DFT results

cubic Li$_{2}$ZnGe (F$\bar{4}$3m) by PBEsol -> compression modulus 55 GPa
rhombohedral aluminium hydride (R$\bar{3}$c), at 6 GPa by PBEsol -> compression modulus 66 GPa; vs expt.: AlH3 (R-3c): bulk modulus = 40 GPa (synchrotron powder XRD under pressure)
hexagonal Ni$_{3}$Cu$_{3}$Sn$_{2}$ (P$\bar{6}$m2) by PBEsol -> compression modulus 161 GPa
cubic sodium trifluorozincate by PET-OMAD-S (machine-learned potential) -> compression modulus 82 GPa; vs expt.: NaZnF3 (Pnma): bulk modulus = 64.98 GPa (powder, synchrotron X-ray diffraction in a diamond anvil cell)
cubic B$_{4}$Sb$_{3}$P (P$\bar{4}$3m) by PBEsol -> compression modulus 118 GPa
purple plague (AuAl$_{2}$) by PET-OMAD-S (machine-learned potential) -> compression modulus 102 GPa
NaCl-type mercuric sulfide by PBEsol -> compression modulus 82 GPa; vs expt.: HgS (phase not stated): bulk modulus = 68.6 GPa
Nb (Im-3m), at 1.5 GPa by PET-OMAD-S (machine-learned potential) -> compression modulus 152 GPa; vs expt.: Nb (Im-3m) at ambient pressure: bulk modulus = 175.7 GPa (isothermal, diamond anvil cell XRD)
tetragonal NbSiC$_{2}$ (P$\bar{4}$m2) by PBEsol -> compression modulus 198 GPa
tetragonal ordered Cs$_{0.5}$K$_{0.5}$H (P4/mmm) by PBEsol -> compression modulus 12 GPa
beta′-MgAg by LDA -> compression modulus 88 GPa; vs expt.: bulk modulus = 66 GPa
tetragonal TiTaNb$_{2}$C$_{4}$ (I$\bar{4}$m2) by r2SCAN -> compression modulus 309 GPa
C15 LaIr$_{2}$ by PET-OMAD-S (machine-learned potential) -> compression modulus 174 GPa
cubic Pd$_{3}$Lu (Pm$\bar{3}$m) by LDA -> compression modulus 175 GPa
Ta3Nb (Fm-3m) by PET-OMAD-S (machine-learned potential) -> compression modulus 169 GPa
LiYS2 (R-3m) by WC -> compression modulus 53 GPa
rock-salt sodium bromide (Fm$\bar{3}$m) by PBE -> compression modulus 19 GPa; vs expt.: bulk modulus = 19.9 GPa (298 K)
hexagonal scandium monosulphide (P6$_{3}$/mmc) by r2SCAN -> compression modulus 104 GPa
Al2NP (R3m) by PBEsol -> compression modulus 113 GPa
B1 yttrium monoselenide by PBEsol -> compression modulus 88 GPa; vs expt.: bulk modulus = 82 GPa
CsCl-type caesium iodide by AM05 -> compression modulus 12 GPa; vs expt.: bulk modulus = 12.9 GPa (CsCl structure, 298 K, from single-crystal elastic constants)
C40 CrSi2 (P6222) by PBEsol -> compression modulus 211 GPa; vs expt.: bulk modulus = 172 GPa (single crystal)
bcc elemental sodium by LDA -> compression modulus 9 GPa; vs expt.: bulk modulus = 6.967 GPa (bcc, 298 K, annealed)
B1 rubidium fluoride by PET-OMAD-S (machine-learned potential) -> compression modulus 29 GPa; vs expt.: bulk modulus = 26.2 GPa (rocksalt, 293 K)